With r²SCAN, we obtain for Sn-site Sb in Ge5 Sn1 (space group I-4m2) (1/5 substitution) (remark: doubtful) a density of states N(E) averaged over approximately EF ± 0.4 eV of 0.130 states/eV per atom.
Calculations on HfNb2VO8 (space group Pmmm) with PBE+U yield a magnetic moment per atom of 0.18 μB per atom.
Calculations on the (010) surface of GeSiC (space group C2/m) (6.9 Å film) with r²SCAN yield a density of states N(E) averaged over approximately EF ± 0.2 eV of 0.234 states/eV per atom.
Calculations on the (010) surface of CoFe (space group Cmmm) (12.0 Å film) with PET-OMat-S (machine-learned potential) yield a surface energy σ of 2.30 J m⁻².
With GGA-PBEsol, we obtain for the Ge1 O4 Ru1 (010) surface (space group Cmmm) (6.3 Å slab) a surface energy σ of 1.22 J m⁻².
Calculations on Ge-site Sb in Ge1 Pd2 Si1 (space group P4mm) (1/8 substitution) with GGA-PBEsol yield a density of states N(E) averaged over approximately EF ± 0.4 eV of 0.293 states/eV per atom.
Calculations on the neutral Li interstitial in Ca1 Cd1 O2 (space group P-4m2) (32-atom host supercell) with GGA-PBEsol yield a calculated largest energy gap near the Fermi level of 1.264 eV and a calculated occupied-unoccupied gap of 0.000 eV. In the lab, undoped Cd0.5Ca0.5O (alloy, Fm-3m) shows an optical gap of 2.83 eV.
With PET-MAD-S 1.6 (machine-learned potential), we obtain for the B1 lead(II) telluride (110) surface (11.4 Å slab) a surface energy σ of 0.43 J m⁻².
Calculations on the orthorhombic ruthenium diboride (100) surface (5.7 Å slab) with r²SCAN yield a workfunction of 5.07 eV.
Calculations on Al substituting for Sn (site 3 of 3) in CuSn3O4 (space group P4mm) (16.7% Al) with r2SCAN+rVV10 yield a unit-cell edge length a of 3.847 Å, a length of lattice vector c of 8.740 Å, an avg. dopant–NN distance (4 neighbors) of 1.843 Å and a change in cell volume per atom of -0.578 %.
Calculations on a neutral Zr vacancy (8-fold site) in Zr5Bi3As (space group P63/mcm) (36-atom cell) with LDA yield a density of states N(E) averaged over approximately EF ± 0.4 eV of 0.598 states/eV per atom.
With r²SCAN, we obtain for Ba1 Hf1 O6 Sr1 Ti1 (space group Pmmm) an E_form of -3.58 eV/atom.
With GGA-PBEsol, we obtain for the (010) surface of Ta3N5 (space group Cmcm) (10.2 Å film) a nearest-neighbor distance averaged over all atoms of 1.948 Å, a vertical distance between the film's topmost and bottommost nuclei of 9.257 Å and a min. internuclear distance of 1.863 Å.
With GGA-PBE, we obtain for the (11-20) surface of Al2Ni (space group P-3m1) (5.6 Å film) a surface energy σ of 1.43 J m⁻².
With r²SCAN, we obtain for wurtzite BAs (space group P63mc) a volume of 13.7 Å³ per atom. In the lab, BAs (F-43m) shows a volume of 13.63 Å³/atom (diffraction).
Calculations on Hf-site Mo in C3 Hf1 Ta2 (space group I4/mmm) (1/5 substitution) with SevenNet-0 (machine-learned potential) yield a substitution energy E_sub of 2.32 eV.